Computed values

At the BLYP level, ordered W0.5Mo0.5O3 (space group P4mm, No. 99) (+1.6% uniaxial strain parallel to [100]) shows an energy relative to the unstrained cell of 2.254 meV/atom and a uniaxial stress, positive in tension of 3.151 GPa. At the r2SCAN meta-GGA level, W3Ta2Ti (space group P2/m, No. 10) (biaxial ε∥ = +2.4%, (100) plane) shows a lattice constant a of 2.734 Å, a lattice constant b of 4.628 Å, a lattice constant c of 8.085 Å, a density of 15.61 g/cm³, a mean distance to the nearest neighbour of 2.734 Å and a shortest distance from W to its first shell of neighbours of 2.734 Å. At the DFT (PBE) level, ZnNi3La3 (space group Cmcm, No. 63) shows a lattice constant a of 4.272 Å, a lattice constant b of 10.26 Å and a lattice constant c of 13.59 Å. At the SCAN level, ordered Ge0.25Si0.75 (space group R3m, No. 160) (remark: without LO-TO splitting) shows a top optical phonon of 504 cm⁻¹. Measurements on Ge0.25Si0.75 (diamond-type random alloy, Fd-3m) find a highest zone-centre phonon of 502 cm⁻¹ (film, 300 K, Raman scattering). At the HSEsol level, Cu2InAlO4 (space group P-3m1) (+2% biaxial strain in the (10-10) plane, other dimensions held) shows a computed smallest direct gap of 3.018 eV. At the DFT-LDA level, Cd4S3Te (space group P3m1) (-3.6% biaxial strain in the (0001) plane, other dimensions held) shows an energy relative to the unstrained cell of 31.28 meV/atom and a mean in-plane stress, positive in tension of -5.726 GPa. At the r2SCAN meta-GGA level, ordered Ta0.5Nb0.5C (space group P-6, No. 174) (at p = 7.5 GPa) shows a density of states within about 0.4 eV of the Fermi level of 0.452 states/eV per atom. At the DFT (PBE) level, Ni2FeMn (space group Pmmm, No. 47) (-1.2% uniaxial strain parallel to [001]) shows a net moment of 1.86 μB per atom. At the rSCAN level, ordered LuIn0.5Ga0.5O3 (space group P-6m2, No. 187) shows a mean electron mass of 0.36 electron masses. At the r2SCAN meta-GGA level, Al2InAs3 (space group C222, No. 21) shows a computed band gap of 1.67 eV. According to PBE+U, Au4Co9Eu (space group I4/mcm, No. 140) has a lattice constant a of 8.417 Å and a lattice constant c of 11.91 Å. At the PET-MAD-S 1.6 (machine-learned potential) level, Ti3AlN (space group Pm-3m) (at 6 GPa) shows a volume of 13.4 Å³ per atom.